DFT results

According to DFT-PBEsol, NbV2Si6 in C222 (P = 4 GPa) has a mean atomic volume of 13 Å3/atom.
According to DFT-PBE, ordered Mg0.6Zn0.4O in I4/mmm (P = 20 GPa) has a cell parameter a of 2.929 Å, a c of 20.73 Å, a mass per unit volume of 5.297 g/cm^3 and a mean distance to the closest neighbouring atom of 2.051 Å.
At the PET-OMat-S (machine-learned potential) level, ordered Ba0.5Sr0.5Cd2Sb2 in P2/m shows a G_VRH of 15.32 GPa and a VRH-averaged elastic modulus E of 40.18 GPa.
At the AM05 level, rock-salt LaP in Fm-3m shows a bulk modulus of 76 GPa. As measured, it has a bulk modulus of 67 GPa.
At the MS2 level, KNaBeF4 in P6_3 shows a theoretical minimum direct band gap of 6.780 eV.
According to PBE+D3(BJ), Mo3NbS8 in P-6m2 has a formation energy from the elements of -1.0 eV atom⁻¹.
According to PET-OMat-S (machine-learned potential), SrCaTiSnO6 in I-4 has a mean atomic volume of 13 Å3/atom.
At the PBE+D3(BJ) level, tetradymite-type Sb2SeTe2 (-1.5% uniaxial strain parallel to [11-20]) shows an energy difference ΔE with respect to the unstrained lattice of 1.283 meV atom⁻¹ and a stress along the uniaxial loading direction (positive for tension) of -0.920 GPa.
At the DFT-PBE level, Pb3S2Se in I4/mmm shows a cell parameter a of 4.301 Å, a c of 18.23 Å, a mass per unit volume of 7.532 g/cm^3 and a mean distance to the closest neighbouring atom of 2.995 Å.
According to PBE+U, LiMnVO4 in Cmcm has a formation energy from the elements of -2.4 eV atom⁻¹.
According to DFT (LDA), GaAlNAs in R3m ((0001) in-plane biaxial strain of +1.5%) has a theoretical bandgap of 0.0 eV.
According to DFT-PBE, ordered Sn0.25Si0.25Ge0.5 in P-4m2 has a mean atomic volume of 26 Å3/atom.
According to PET-OMAD-S (machine-learned potential), GaSc3O6 in R3 (-2% biaxial strain in the (0001) plane) has an energy difference ΔE with respect to the unstrained lattice of 10.21 meV atom⁻¹ and an average of the two in-plane principal stresses (tension taken as positive) of -7.412 GPa.
At the DFT-PBE level, In3Ga3P4Sb2 in Cm (remark: doubtful: it includes the strain energy of another functional's geometry) shows a formation energy from the elements of -0.2 eV atom⁻¹.
At the DFT-PBEsol level, ordered ZnS0.5Se0.5 in P3m1 (-3.6% biaxial (0001) strain at constant perpendicular cell length) shows a CBM effective mass of 0.14 m₀.
According to WC, NiCu2Ag in P4/mmm (in the NiCu2Zn lattice) has a net magnetic moment μ of 0.0 μB/atom.
According to MS2, InGa4AlN6 in Cm ((010) in-plane biaxial strain of +2%) has a CBM effective mass of 0.14 m₀.
At the MACE-MPA-0+D3(BJ) (machine-learned potential) level, Ti2N2O in Cmc2_1 shows a G_VRH of 23.38 GPa, a VRH-averaged elastic modulus E of 55.80 GPa, a ν_H of 0.193, a speed of sound (longitudinal, polycrystalline) of 4.601 km/s, a transverse elastic wave velocity in the polycrystal of 2.838 km/s and a Debye characteristic temperature from elastic data of 370.0 K.
At the DFT-PBEsol level, ordered Sn0.25Ge0.375Si0.375 in Cm (+2% uniaxial strain parallel to [100]) shows an energy difference ΔE with respect to the unstrained lattice of 3.662 meV atom⁻¹ and a stress along the uniaxial loading direction (positive for tension) of 2.477 GPa.
At the DFT-PBEsol level, 3C-SiC (+2% [001] uniaxial strain, lateral dimensions fixed) shows a theoretical minimum direct band gap of 4.416 eV. In experiments on unstrained SiC (3C, F-43m), the smallest direct gap is 6.0 eV (298 K).
According to MACE-MPA-0 (machine-learned potential), RuNi3Ge2Si2 in Pm ((001) in-plane biaxial strain of -2%) has an energy difference ΔE with respect to the unstrained lattice of 7.756 meV atom⁻¹ and an average of the two in-plane principal stresses (tension taken as positive) of -4.791 GPa.
According to r2SCAN+D3(BJ), ordered In0.375Ga0.625Se0.75S0.25 in P3m1 ((0001) in-plane biaxial strain of -1%) has a mean atomic volume of 25 Å3/atom.
According to PET-OMat-S (machine-learned potential), Li2CaSiO4 in P3_121 has a mean atomic volume of 11 Å3/atom. In the lab, Li2CaSiO4 (I-42m) shows a volume of 10.33 Å³/atom (diffraction).
According to DFT (LDA), Cr2MnFe in P4/mmm (remark: doubtful: it includes the strain energy of another functional's geometry) has a formation energy from the elements of 0.1 eV atom⁻¹.
According to DFT-PBEsol, Sc2AlN3 in Immm ((001) in-plane biaxial strain of -0.5%) has a mean atomic volume of 10 Å3/atom.
At the DFT-PBEsol level, rock-salt TiN in Fm-3m shows an average DOS within approximately ±0.2 eV of the Fermi level of 0.419 states/eV per atom, a Fermi velocity averaged over the Fermi surface of 7.124 10⁵ m/s, a G_VRH of 197.1 GPa, a VRH-averaged elastic modulus E of 484.8 GPa, a second-order elastic constant C11 of 631.2 GPa and a second-order elastic constant C12 of 132.9 GPa. Measurements on it find a shear modulus of 176.2 GPa, a Young's modulus of 440 GPa, a C11 of 625 GPa (cubic) and a C12 of 165 GPa (cubic).
At the DFT-PBEsol level, BaZrAl4Ge4 in P2/m (-1.5% biaxial (001) strain at constant perpendicular cell length) shows an average DOS within approximately ±0.2 eV of the Fermi level of 0.408 states/eV per atom.
According to MACE-MPA-0 (machine-learned potential), Co3Ni3P2As4 in Cm ((010) in-plane biaxial strain of -0.8%) has a mean atomic volume of 13 Å3/atom.
According to DFT-PBE, SrZrO3 in R3m has a mean atomic volume of 15 Å3/atom. When SrZrO3 (Pnma) is measured, the volume is 13.79 Å³/atom (diffraction).
According to DFT-r2SCAN, ordered Ge0.75Si0.25O2 in P2/m has a mass per unit volume of 5.782 g/cm^3, a mean distance to the closest neighbouring atom of 1.835 Å, a cell parameter a of 4.354 Å, a b-axis lattice constant of 2.827 Å, a c of 8.726 Å and a lattice angle β of the conventional cell of 90.36 degrees.
At the DFT-PBE level, rutile-type MgF2 ((001) in-plane biaxial strain of -1.5%) shows a relative change in the (001) interplanar spacing of 0.973 %.
At the PET-MAD-S 1.6 (machine-learned potential) level, SrSeO3 in P2_1/m shows a bulk modulus of 58 GPa.